formula & symmetry & system & method & remark & result & observed \\
\hline
CuCrGe₂O₆ & R3 & Co replacing Cr (Co_Cr), sublattice concentration 1/4 & PBE & - & calculated widest gap in the density of states around E_F 0.447 eV; calculated energy of the lowest unoccupied state relative to the highest occupied state 0.000 eV & - \\
cadmium chloride CdCl₂ & R3̄m & - & LDA & - & calculated widest gap in the density of states around E_F 3.084 eV; calculated energy of the lowest unoccupied state relative to the highest occupied state 3.084 eV & band gap 6.4 eV (single crystal, near-normal-incidence reflectance) \\
cubic CdS & F4̄3m & neutral S vacancy (V_S), supercell of 32 atoms & HSE06@PBE & - & calculated widest gap in the density of states around E_F 2.456 eV; calculated energy of the lowest unoccupied state relative to the highest occupied state 2.456 eV & undoped CdS (sphalerite, F-43m): band gap 2.4 eV \\
indium gallium phosphide In₂GaP₃ & P3m1 & Pb replacing Ga (Pb_Ga) (site 1 of 2), sublattice concentration 1/6 & HSE06 & - & calculated widest gap in the density of states around E_F 0.555 eV; calculated energy of the lowest unoccupied state relative to the highest occupied state 0.000 eV & - \\
Hf₃ZrS₅Se₃ & Cm & - & PBEsol0 & - & calculated widest gap in the density of states around E_F 1.972 eV; calculated energy of the lowest unoccupied state relative to the highest occupied state 1.972 eV & - \\
indium gallium aluminum nitride InGaAlN₃ & P3m1 & - & PBE+D3(BJ) & - & calculated widest gap in the density of states around E_F 0.819 eV; calculated energy of the lowest unoccupied state relative to the highest occupied state 0.819 eV & - \\
barium strontium titanium oxide BaSrTi₂O₆ & Pm & - & PBE & - & calculated widest gap in the density of states around E_F 2.048 eV; calculated energy of the lowest unoccupied state relative to the highest occupied state 2.048 eV & Ba0.5Sr0.5TiO3 (alloy, Pm-3m): optical gap 3.05 eV (film, spin-coated at 5500 rpm on Si, annealed at 850 C, Tauc plot from reflectance) \\
GaAl5P6 & Cm & neutral Ga-on-Al antisite (site 1 of 5), 36-atom cell & LDA & - & calculated widest gap in the density of states around E_F 1.677 eV; calculated energy of the lowest unoccupied state relative to the highest occupied state 1.677 eV & - \\
monoclinic ZrO2 & P21/c & Nb substituting for Zr, 1 in 8 & HSE06@PBE & - & calculated widest gap in the density of states around E_F 3.942 eV; calculated energy of the lowest unoccupied state relative to the highest occupied state 1.061 eV; M_tot per cell 1 μB; maximum local spin moment 0.600 μB & undoped ZrO2 (P21/c): band gap 5.3 eV \\
Mg₂Zn₂S₃Se & P3m1 & Br replacing Se (Br_Se), at a (0001) biaxial strain of +1.6% (ordered structure's axes), site fraction 1/4 & AM05 & doubtful & calculated widest gap in the density of states around E_F 2.348 eV & - \\
Al₂SeS & P6̄m2 & P replacing Se (P_Se), dopant: P, 12.5% & r2SCAN+D3(BJ) & - & calculated widest gap in the density of states around E_F 0.865 eV; calculated energy of the lowest unoccupied state relative to the highest occupied state 0.000 eV & - \\
rhombohedral KNbO₃ & R3m & Ti replacing Nb (Ti_Nb), sublattice concentration 1/7 & PBE & - & calculated widest gap in the density of states around E_F 2.292 eV; calculated energy of the lowest unoccupied state relative to the highest occupied state 0.000 eV & - \\
SiGe & P1 & neutral Ge-on-Si antisite (site 1 of 5), 30-atom cell & HSE06@PBE & - & calculated widest gap in the density of states around E_F 1.069 eV; calculated energy of the lowest unoccupied state relative to the highest occupied state 1.069 eV & Si0.5Ge0.5 (alloy, amorphous): optical gap 1.45 eV (film, hydrogenated a-Si,Ge:H, about 50 at.% Ge, glow discharge, Tauc plot) \\
hafnium zirconium oxide HfZr₃O₈ & Pmm2 & neutral Zr vacancy (V_Zr) (site 2 of 2), supercell of 24 atoms & PBE & - & calculated widest gap in the density of states around E_F 3.519 eV; calculated energy of the lowest unoccupied state relative to the highest occupied state 0.000 eV & - \\
yttrium indium oxide YInO₃ & R3c & - & rSCAN & - & calculated widest gap in the density of states around E_F 3.291 eV; calculated energy of the lowest unoccupied state relative to the highest occupied state 3.291 eV & YInO3 (P63cm): band gap 3.8 eV (powder, diffuse reflectance edge) \\
B1 SrTe & - & - & r²SCAN & - & calculated widest gap in the density of states around E_F 2.149 eV; calculated energy of the lowest unoccupied state relative to the highest occupied state 2.149 eV & smallest direct gap 3.6 eV (optical spectroscopy) \\
CdHgSSe & R3m & neutral Hg-on-Se antisite, under -3% of biaxial strain in the (0001) plane (on the ordered crystal's own axes), 28-atom cell & TPSS & - & calculated widest gap in the density of states around E_F 0.456 eV; calculated energy of the lowest unoccupied state relative to the highest occupied state 0.000 eV & - \\
Pb₆SeTe₅ & P3̄m1 & Na replacing Pb (Na_Pb) (site 3 of 3), sublattice concentration 1/18 & TPSS & - & calculated widest gap in the density of states around E_F 0.894 eV; calculated energy of the lowest unoccupied state relative to the highest occupied state 0.000 eV & - \\
alpha-CsCl & - & - & PBEsol & - & calculated widest gap in the density of states around E_F 5.215 eV; calculated energy of the lowest unoccupied state relative to the highest occupied state 5.215 eV & band gap 8.3 eV (CsCl type, mostly low-temperature values) \\
magnesium zinc oxide MgZn₃O₄ & P3m1 & - & PBE+D3 & - & calculated widest gap in the density of states around E_F 1.109 eV; calculated energy of the lowest unoccupied state relative to the highest occupied state 1.109 eV & Mg0.25Zn0.75O (alloy, wurtzite, P63mc): band gap 3.8 eV (film, 300 K, optical absorption) \\
Mo2SSe3 & P3m1 & - & HSE06@PBE & - & calculated widest gap in the density of states around E_F 1.155 eV; calculated energy of the lowest unoccupied state relative to the highest occupied state 1.155 eV & - \\
titanium tin sulfide TiSn₂S₆ & P3̄m1 & Ta replacing Ti (Ta_Ti), sublattice concentration 1/4 & vdW-DF2 & - & calculated widest gap in the density of states around E_F 0.375 eV; calculated energy of the lowest unoccupied state relative to the highest occupied state 0.000 eV & - \\
WTe2 & - & neutral W vacancy in a sheet, 36-atom cell & PBEsol & - & calculated widest gap in the density of states around E_F 0.413 eV; calculated energy of the lowest unoccupied state relative to the highest occupied state 0.000 eV & - \\
magnesium zinc oxide MgZnO₂ & P3m1 & +2.4% biaxial strain in the (0001) plane & WC & - & calculated widest gap in the density of states around E_F 1.741 eV; calculated energy of the lowest unoccupied state relative to the highest occupied state 1.741 eV & MgZnO2 (alloy, P63mc): band gap 4.5 eV (film) \\
HfSiO4 & F-43m & Ag substituting for Si, 1 in 4 & PBE & - & calculated widest gap in the density of states around E_F 2.308 eV; calculated energy of the lowest unoccupied state relative to the highest occupied state 0.000 eV & undoped HfSiO4 (amorphous): band gap 6.0 eV \\
α-B2O3 & P3121 & neutral O vacancy (site 2 of 2), 45-atom cell & TPSS & - & calculated widest gap in the density of states around E_F 5.489 eV; calculated energy of the lowest unoccupied state relative to the highest occupied state 5.489 eV & undoped B2O3 (α, hexagonal, P3121): band gap 9.0 eV \\
Sn₂SiGeC₄ & P4̄m2 & neutral Ge on the Si site (Ge_Si), supercell of 32 atoms & rVV10 & - & calculated widest gap in the density of states around E_F 1.391 eV; calculated energy of the lowest unoccupied state relative to the highest occupied state 1.391 eV & - \\
hafnium zirconium sulfide HfZrS₄ & P2₁/m & In replacing Zr (In_Zr), sublattice concentration 1/4 & HSE06 & - & calculated widest gap in the density of states around E_F 1.323 eV; calculated energy of the lowest unoccupied state relative to the highest occupied state 0.000 eV & - \\
BN & P-6m2 & C substituting for N (site 1 of 2), 12.5% C & PBE0 & - & calculated widest gap in the density of states around E_F 2.645 eV; calculated energy of the lowest unoccupied state relative to the highest occupied state 2.340 eV; M_tot per cell 1 μB; maximum local spin moment 0.236 μB & undoped BN (P-6m2): optical gap 6.04 eV (deep-UV cryogenic micro-photoluminescence of the exciton) \\
Cd₂SSe & P3m1 & - & PW91 & - & calculated widest gap in the density of states around E_F 0.720 eV; calculated energy of the lowest unoccupied state relative to the highest occupied state 0.720 eV & - \\
4H-ZnS & - & - & PBE0 & - & calculated widest gap in the density of states around E_F 4.242 eV; calculated energy of the lowest unoccupied state relative to the highest occupied state 4.242 eV & band gap 3.85 eV (4H) \\
β-ZnP2 & P21/c & Ag substituting for Zn (site 1 of 2), 12.5% Ag & vdW-DF-cx & - & calculated widest gap in the density of states around E_F 0.674 eV; calculated energy of the lowest unoccupied state relative to the highest occupied state 0.000 eV & undoped ZnP2 (beta, monoclinic, P21/c): band gap 1.6 eV (exciton optical spectroscopy) \\